Computed values

Compound & Symmetry & Theory & Elastic stiffness constant C33 [GPa] & Elastic stiffness constant C44 [GPa] & Elastic stiffness constant C66 [GPa] & observed \\
\hline
calcium magnesium orthosilicate olivine & - & vdW-DF-cx & 220 & 60.9 & 48.8 & - \\
V2AlC MAX phase & P63/mmc & optB88-vdW & 318 & 146 & 129 & - \\
wurtzite InN & P63mc & revTPSS & 204 & 43.4 & 48.4 & InN (P63mc): C33 = 265 GPa (film, grazing-incidence inelastic x-ray scattering), C44 = 55 GPa (film, grazing-incidence inelastic x-ray scattering), C66 = 58 GPa (film, grazing-incidence inelastic x-ray scattering) \\
rutile titanium dioxide & P4_2/mnm, no. 136 & MS2 & 507 & 125 & 233 & C33 = 483.95 GPa (rutile, single crystal, 298 K), C44 = 124 GPa, C66 = 194 GPa (rutile, single crystal, 293 K) \\